First-principles data

At the DFT-PBEsol level, chalcopyrite CdSiAs₂ (I-42d) shows a total (electronic + ionic) dielectric constant of 16.1.

Measurements on CsBiGeS4 (P21/c) find a volume of 28.72 Å³/atom (153 K, diffraction). At the AM05 level, CsBiGeS₄ (P2₁/c) shows a cell volume per atom of 29.2 Å3/atom.

According to HSEsol, rock salt CaS (Fm-3m) (remark: of the electrons alone, at long wavelengths) has a refractive index (RI) of 2.13 and an optical anisotropy Δn of 0.000.

Experimentally, RbCaF3 (Pm-3m) has a bulk modulus of 50.33 GPa (cubic perovskite, 298 K, adiabatic, from single-crystal elastic constants, ultrasonic pulse). According to r2SCAN0, RbCaF₃ (Pm-3m) has a bulk modulus B of 57 GPa.

According to RPBE, BeAl₆O₁₀ (P2₁/c) has a cell volume per atom of 9.1 Å3/atom.

As measured, MnBr2 (P-3m1) has an ordered moment of 5 μB (trigonal, for Mn, 1.35 K). At the r2SCAN+rVV10 level, MnBr2 (P-3m1) shows a Mn spin moment of 4.49 Bohr magnetons.

Experiment gives Nb3Sn (Pm-3n) a volume of 18.64 Å³/atom (diffraction). According to DFT-PBEsol, cubic Nb₃Sn has a cell volume per atom of 18.2 Å3/atom.

Experiment gives BaMnF4 (Cmc21) a volume of 16.13 Å³/atom (296 K, diffraction). At the RPBE level, BaMnF₄ (Cmc2₁) shows a cell volume per atom of 17.6 Å3/atom.

Experimentally, Cr2O3 (R-3c) has a = 4.959, c = 13.593 Å (powder XRD). According to vdW-DF3-opt2, α-Cr₂O₃ has an a-axis length of 4.890 Å and a lattice constant c of 13.752 Å.

Experiment gives Ti3AlC2 (P63/mmc) a bulk modulus of 156 GPa (MAX phase). According to revPBE+D3, Ti₃AlC₂ (P6₃/mmc) has a bulk modulus B of 177 GPa.

When NiS (NiAs type, P63/mmc) is measured, the ordered moment is 1.66 μB (for Ni, 4.2 K, neutron diffraction). According to optB88-vdW, rhombohedral NiS has a Ni spin moment of 0.00 Bohr magnetons.

According to r2SCANh, spinel CdCr₂Se₄ has a formation enthalpy of -0.91 eV/atom.

Measurements on CuCl2 (C2/m) find an ordered moment of 0.5 μB (for Cu, at 2 K, by neutron diffraction, on a powder). According to LAK, tolbachite (CuCl2) (C2/m) has a Cu spin moment of 0.62 Bohr magnetons.

Experiment gives LaNiC2 (Amm2) a Debye temperature of 445 K (orthorhombic Amm2, calorimetric, low-temperature specific heat). At the AM05 level, LaNiC₂ (Amm2) shows a vL of 6.16 km s⁻¹, a transverse sound velocity of 3.51 km s⁻¹ and a θD of 485 K.

Experimentally, Bi2Se3 (R-3m) has a bulk modulus of 32.9 GPa (powder, equation-of-state fit). According to r2SCAN+D4, rhombohedral Bi2Se3 (R-3m) has a bulk modulus B of 30 GPa.

According to DFT (r2SCAN), Mn₅Si₃O₁₂ garnet has a net magnetization of 1.15 Bohr magnetons per atom.

At the r2SCAN with independent particles and HSE06's gap, where absorption reaches 1 per μm level, Pb2MnO4 (P-421c) (on the r2SCAN structure) (remark: by direct transitions alone, 0.44 eV above the indirect gap) shows a computed Eg^opt of 2.85 eV.

According to revTPSS, SrHI₃O₉ (P2₁/c) has a cell volume per atom of 15.1 Å3/atom.

Experimentally, NdGaO3 (Pnma) has a volume of 11.44 Å³/atom (diffraction). At the rVV10 level, NdGaO₃ (Pnma) shows a cell volume per atom of 12.2 Å3/atom.

Experimentally, Tl2Te (C2/c) has a formation enthalpy of -19.2 kcal/mol (298 K). According to DFT (r2SCAN), Tl₂Te (C2/c) has a formation enthalpy of -0.36 eV/atom.

As measured, ZrW2O8 (P213) has a bulk modulus of 74.5 GPa (alpha, cubic, 300 K, resonant ultrasound). According to r2SCAN0, ZrW2O8 (P213) has a bulk modulus B of 106 GPa.

In experiments on Ni2MnIn (Fm-3m), a = 6.07 Å (Cu2MnAl type). According to optB88-vdW, L21 Ni₂MnIn has an a-axis length of 6.045 Å.

At the DFT-PBEsol level, jeppeite (K₂Ti₆O₁₃) shows a formation enthalpy of -3.01 eV/atom.

When Ca (Fm-3m) is measured, the volume is 43.93 Å³/atom (298 K, diffraction). At the r2SCAN+D3 level, fcc Ca (Fm-3m) shows a cell volume per atom of 42.2 Å3/atom.